Computed values

With DFT-PBEsol, we obtain for CuH2K (C2/m) a volume per atom of 15.5 Å³ per atom. With optPBE-vdW, we obtain for BaN2Zr (P4/nmm) a volume per atom of 18.5 Å³ per atom. With SevenNet-0 (machine-learned potential), we obtain for Pb6Se7Sn (I4/mmm) a volume per atom of 29.8 Å³ per atom. With DFT (r2SCAN), we obtain for Ag2Hg2P2S5Se3 (P1) a volume per atom of 23.5 Å³ per atom. With PET-OMat-S (machine-learned potential), we obtain for SSe3SnZn2 (Cm) a volume per atom of 25.9 Å³ per atom. With DFT-PBEsol, we obtain for AgBr2Cs3 (I4/mmm) a volume per atom of 47.9 Å³ per atom. With rVV10, we obtain for 3R-MoSe2 (R3m) a volume per atom of 21.3 Å³ per atom. With LC-ωPBE, we obtain for chalcopyrite ZnGeAs2 (I-42d) (+3.6% biaxial strain in the (110) plane) a volume per atom of 22.6 Å³ per atom. In experiments on unstrained ZnGeAs2 (I-42d), the volume is 22.40 Å³/atom (diffraction). With BEEF-vdW, we obtain for KLaO6Sn2 (Imm2) a volume per atom of 14.0 Å³ per atom. With rev-vdW-DF2, we obtain for In2O8SnTe (Cmmm) (at 6 GPa) a volume per atom of 12.3 Å³ per atom. With hybrid DFT (HSE06), we obtain for BaGeInZn2 (Imm2) a volume per atom of 23.8 Å³ per atom. Calculations on BeP2Si (I-42d) with PET-OMAD-S (machine-learned potential) yield a volume per atom of 16.5 Å³ per atom. Calculations on Cd4S3Se (Pmm2) with PET-MAD-S 1.6 (machine-learned potential) yield a volume per atom of 26.2 Å³ per atom. With DFT (r2SCAN), we obtain for AgMgO6S2 (C2/m) a volume per atom of 13.3 Å³ per atom. With hybrid DFT (HSE06), we obtain for tetragonal IrTi a volume per atom of 14.7 Å³ per atom. In experiments on it, the volume is 15.21 Å³/atom (diffraction). With DFT-PBEsol, we obtain for NaLiO2 (P-6m2) a volume per atom of 10.9 Å³ per atom. Calculations on Au7Si (Fm-3m) with MACE-MPA-0 (machine-learned potential) yield a volume per atom of 17.9 Å³ per atom. With PET-MAD-S 1.6 (machine-learned potential), we obtain for AsBa2Cl (P4/mmm) a volume per atom of 35.9 Å³ per atom. With rigid-ion Morse (force field), we obtain for 2H-AlCuO2 a volume per atom of 9.8 Å³ per atom. As measured, it has a volume of 9.99 Å³/atom (diffraction). Calculations on Rb2GaScO4 (P2/m) with vdW-DF3-opt1 yield a volume per atom of 13.8 Å³ per atom. With mBEEF, we obtain for SrAg2Ga2 (I4/mmm) a volume per atom of 22.2 Å³ per atom. Calculations on Li4N2Sr (I41/amd) with PET-OMAD-S (machine-learned potential) yield a volume per atom of 13.7 Å³ per atom. Calculations on F2Xe (I4/mmm) (at 4 GPa) with HSE06+D3 yield a volume per atom of 18.3 Å³ per atom. With hybrid DFT (HSE06), we obtain for MgZnZr (P4/nmm) (+3.6% biaxial strain in the (001) plane) a volume per atom of 19.8 Å³ per atom. With hybrid DFT (HSE06), we obtain for In2Se (P-3m1) a volume per atom of 28.2 Å³ per atom. With r²SCAN-L, we obtain for Mo2NiSi2 (P4/mbm) a volume per atom of 13.4 Å³ per atom. With LAK, we obtain for AlAs3Ga3P (Amm2) (+1.5% biaxial strain in the (001) plane) a volume per atom of 23.4 Å³ per atom. With r²SCAN+rVV10, we obtain for Ruddlesden-Popper Fe2O6Sr3 (remark: not the ground state) a volume per atom of 13.6 Å³ per atom. Calculations on Cu3Ir (Pmmm) with DFT (LDA) yield a volume per atom of 11.8 Å³ per atom. With DFT-PBEsol, we obtain for NiSc2Zn3 (R-3m) a volume per atom of 15.3 Å³ per atom. Calculations on PbMg4Te2SSe2 (Cm) with DFT-PBEsol yield a volume per atom of 23.5 Å³ per atom. Calculations on CSi (Imm2) (at 8 GPa) with GFN1-xTB (tight binding) yield a volume per atom of 11.7 Å³ per atom. Experimentally, CSi (R3m) at ambient pressure has a volume of 10.35 Å³/atom (diffraction).